Simulation summary

When joegoldsteinite (manganese thiochromite) is calculated with PBEsol (remark: not the ground state; without LO-TO splitting), the highest-frequency Γ mode without LO–TO splitting is 356 cm⁻¹.
When clinocervantite (antimony dioxide) ([100] axis strained by +3%, remaining dimensions unchanged) is calculated with PET-OMAD-S+D3(BJ) (machine-learned potential), the wavenumber of the lowest-lying optical phonon at the Brillouin zone centre (negative if imaginary) is 75.56 cm⁻¹.
Experiment gives RuO2 (P42/mnm) a formation enthalpy of -305 kJ/mol. When fluorite ruthenia is calculated with PBE (remark: doubtful: it includes the strain energy of another functional's geometry), the E_f is -0.81 eV atom⁻¹.
When GaAlN2 (P3m1) (-3% biaxial strain in the (0001) plane) is calculated with PBEsol, the strain-induced change in total energy is 29.39 meV per atom and the average in-plane stress (tensile positive) is -14.92 GPa.
When CsCl-type AgZn (under uniaxial strain of +2.25% in the [110] direction) is calculated with PBE (remark: doubtful: the k-mesh, or the interpolation on it, may be too coarse), the strain-induced change in total energy is -1.376 meV per atom and the uniaxial tensile stress (negative in compression) is 0.705 GPa.
We ran GLLB-SC on orthorhombic strontium tin oxide (Pnma) (remark: doubtful) and found that its directional harmonic mean hole mass ⟨1/m_h*⟩⁻¹ is 2.288 mₑ.
We ran PBEsol on Ga3PAs2 (P3m1) (under uniaxial strain of -1% in the [1-100] direction) and found that its cell volume per atom is 21.6 A^3/atom.
When Na3InF6 (sodium hexafluoroindate) (Fm-3m) is calculated with PBEsol, the cell volume per atom is 15.1 A^3/atom.
When α-HGaO2 (Pnma) is calculated with r2SCAN, the effective mass of electrons is 0.31 mₑ.
We ran LDA on NbMo2TaS8 (P-6m2) (under 2 GPa) and found that its cell volume per atom is 17.1 A^3/atom.
When TaW2MoS8 (P3m1) is calculated with r2SCAN+D3(BJ), the E_f is -1.06 eV atom⁻¹.
Experimentally, Al0.25Ga0.75N (alloy, amorphous) has an optical gap of 4.1 eV (film, from transmission cutoff near 300 nm, UV-visible transmission). When Ga3AlN4 (Pm) (+3% shear, axes [010] and [001]) is calculated with HSE06@PBE, the calculated energy band gap is 3.66 eV.
We ran rSCAN on NiAgCo2 (P4/mmm) (remark: doubtful: it includes the strain energy of another functional's geometry) and found that its E_f is 0.31 eV atom⁻¹.
Experimentally, ZrH (P42/mmc) has a = 3.243, c = 4.948 Å (diffraction). We ran PBE on gamma-zirconium monohydride and found that its mass density is 5.884 g/cm^3, its mean NN distance is 2.041 angstrom, its lattice constant a is 3.223 angstrom, its unit-cell parameter c is 5.011 angstrom and its average distance from the Zr site to its 4 nearest neighbors is 2.041 angstrom.
We ran PBEsol on monoclinic disilver carbonate (under biaxial strain of +4.5% in the (100) plane, other dimensions fixed) (remark: without LO-TO splitting) and found that its highest-frequency Γ mode without LO–TO splitting is 1455 cm⁻¹.
When Al2PSb (R3m) is calculated with PBEsol, the wavenumber of the lowest-lying optical phonon at the Brillouin zone centre (negative if imaginary) is 69.83 cm⁻¹.